Computed values

DFT (LDA) gives ordered W$_{0.5}$Mo$_{0.5}$Se$_{1.75}$Te$_{0.25}$ (Pm) (-1% biaxial strain in the (001) plane) a computed smallest direct gap of 0.943 eV.

PBEsol0 predicts that SnCdO$_{2}$ (P2$_{1}$/m) (remark: doubtful) has a computed smallest direct gap of 2.345 eV.

PBE+D3(BJ) gives SnSSe (Cm) (+0.8% biaxial strain in the (001) plane) a computed smallest direct gap of 0.980 eV.

DFT-HSE06 gives SnPb$_{3}$O$_{4}$ (I4mm) (-2.4% biaxial strain in the (001) plane) a computed smallest direct gap of 2.655 eV.

DFT-HSE06 predicts that ordered W$_{0.5}$Mo$_{0.5}$Se$_{2}$ (P$\bar{6}$m2) (+2.4% biaxial strain in the (0001) plane, other dimensions held) has a computed smallest direct gap of 1.620 eV. In experiments on unstrained W0.5Mo0.5Se2 (alloy, P63/mmc), the smallest direct gap is 1.6 eV (80 K, reflectance).

HSE06@PBE predicts that AgLiBeS$_{2}$ (I$\bar{4}$m2) has a computed smallest direct gap of 3.361 eV.

PBE0@PBE predicts that KCdCl$_{3}$ (potassium trichlorocadmate) (Pm$\bar{3}$m) has a computed smallest direct gap of 4.486 eV.

HSEsol predicts that TiSiC$_{2}$ (Cm) (+1.6% biaxial strain in the (001) plane, other dimensions held) has a computed smallest direct gap of 1.655 eV.